[LDA] Al₂Cu [P-3m1, no. 164], -2% isotropic strain within the (0001) plane: atomic volume = 13.5 Å^3/atom; vs experiment: unstrained Al2Cu (I4/mcm): volume = 14.96 Å³/atom (diffraction)
[PBE0@PBE] ZrSnS₂Se₂ [C2, no. 5], [010] axis strained uniaxially by -1.5%: calculated minimum direct band gap = 2.804 eV
[r2SCAN] TaWAs₂ [Pmm2, no. 25], -1.2% isotropic strain within the (100) plane: maximum distance from W to its first-shell neighbors = 2.559 Å, strain component in the direction normal to (100) = 1.058 %
[PBEsol] Al [I4/mmm, no. 139]: calculated band gap = 0.00 eV; vs experiment: Al (Fm-3m): band gap = 0 eV (a metal, no gap)
[PBEsol] TaMoS₂Se₂, atomically thin sheet: work function = 5.69 eV
[HSE03] CoNiTi₂O₆ [R3, no. 146], [0001] axis strained uniaxially by +2.4% (remark: not the ground state): maximum local spin moment = 2.591 μ_B
[r²SCAN+rVV10] ordered LiCl₀.₇₅Br₀.₂₅ [C2/m, no. 12] (remark: doubtful: it includes the strain energy of another functional's geometry): ΔEf = -2.05 eV atom⁻¹
[PBEsol] Al₅N₄As [I-4, no. 82] (remark: without LO-TO splitting): highest phonon wavenumber at q = 0 (without LO–TO splitting) = 664 cm-1
[SCAN] CSiO₄ [P2₁, no. 4]: calculated band gap = 6.50 eV
[PBE+D3(BJ)] ordered WS₁.₇₅Te₀.₂₅ [Cm, no. 8], [100] axis strained uniaxially by +0.8%: length of lattice vector a = 11.14 Å, lattice parameter b = 6.374 Å, unit-cell parameter c = 6.523 Å, crystallographic density Dx = 8.115 g/cm³, average distance from each atom to its closest neighbor = 2.433 Å, d_min(Te–first shell) = 2.706 Å
[LDA] Mg5S4Se [Imm2]: calculated minimum direct band gap = 2.569 eV
[PBE] CoAgSn₂ [P-3m1, no. 164]: atomic volume = 20.7 Å^3/atom
[PBE+D3(BJ)] ordered Zr₀.₅Ti₀.₅I₄ [C2, no. 5], -1.5% isotropic strain within the (100) plane: calculated minimum direct band gap = 1.050 eV
[SevenNet-l3i5 (machine-learned potential)] ordered CoNiGe₀.₅Si₁.₅ [Pm, no. 6]: lowest zone-centre optic mode frequency (negative when imaginary) = 136.4 cm-1
[PW91] YInAl₂O₆ [R32, no. 155], -3% isotropic strain within the (0001) plane: calculated band gap = 2.39 eV
[PET-OMAD-S (machine-learned potential)] BaNbAg₂Sb₄ [P4mm, no. 99]: atomic volume = 24.7 Å^3/atom
[PBE] cubic Cs₂AgSbCl₆, [001] axis strained uniaxially by -1%: calculated minimum direct band gap = 2.353 eV
[WC] V₂WCN₂ [Pm, no. 6]: density of states within about 0.2 eV of the Fermi energy = 0.305 states/eV per atom
[PBE] Li₄SrTe₂Br₂ [P4/mmm, no. 123]: electron effective mass = 0.31 mₑ
[PBEsol] LiGaS₂ [P3m1, no. 156]: atomic volume = 19.7 Å^3/atom; vs experiment: LiGaS2 (Pna21): volume = 19.90 Å³/atom (diffraction)
[PBE] ordered PbS₀.₂₅Se₀.₇₅ [P4/mmm, no. 123], [001] axis strained uniaxially by -1.5% (remark: without LO-TO splitting): highest phonon wavenumber at q = 0 (without LO–TO splitting) = 181 cm-1
[PBEsol] CuPdAgIn [F-43m]: atomic volume = 15.7 Å^3/atom
[SevenNet-l3i5 (machine-learned potential)] HgGeO₃ [R32, no. 155]: atomic volume = 12.2 Å^3/atom
[PBE+D3(BJ)] TiReSe₄ [P-6m2, no. 187]: crystallographic density Dx = 7.535 g/cm³, average distance from each atom to its closest neighbor = 2.533 Å, length of lattice vector a = 3.393 Å, unit-cell parameter c = 12.15 Å, average nearest-neighbor distance at the 6-coordinate Ti site = 2.545 Å
[PBE] LaBi [Fm-3m], on the lattice of LaSb: stiffness matrix element C44 = 15.19 GPa
[MACE-MPA-0 (machine-learned potential)] Ti₅Ga₄ [P6₃/mcm, no. 193], [0001] axis strained uniaxially by +2%: E(ε) − E(0) = 3.662 meV/atom, uniaxial normal stress (compression negative) = 3.614 GPa
[MS2] NaCl-type CeO (remark: doubtful): density of states within about 0.2 eV of the Fermi energy = 1.124 states/eV per atom
[PBE0@PBE] ordered Zn₀.₈Hg₀.₂Te [Imm2, no. 44]: calculated minimum direct band gap = 1.994 eV
[PBE] CoAl [R-3m], no spin (remark: doubtful: it includes the strain energy of another functional's geometry): total energy with respect to the ferromagnetically initialised solution = 22.66 meV per Co atom
[r2SCAN] PbZnSeTe [R3m, no. 160] (remark: doubtful): hole eff. mass (directional harmonic avg.) = 0.552 mₑ
[PBEsol] ordered Ba₀.₅Sr₀.₅RuO₃ [Amm2, no. 38]: atomic volume = 12.5 Å^3/atom
[rigid-ion Morse (force field)] SrAl₂TiO₆ [R32, no. 155] (remark: without LO-TO splitting): highest phonon wavenumber at q = 0 (without LO–TO splitting) = 868 cm-1